In the lab, MgGeO3 (Pbca) shows an optical gap of 5.68 eV (polycrystal, 295 K, diffuse reflectance). When clinoenstatite-type MgGeO3 is calculated with HSE06@PBE, the computed electronic band gap is 4.51 eV.

Experiment gives Ga2AlN3 (alloy, P63mc) a band gap of 4.09 eV (film, photoluminescence peak). We ran WC on the gallium aluminum nitride Ga2AlN3 (P3m1) and found that its computed electronic band gap is 2.18 eV.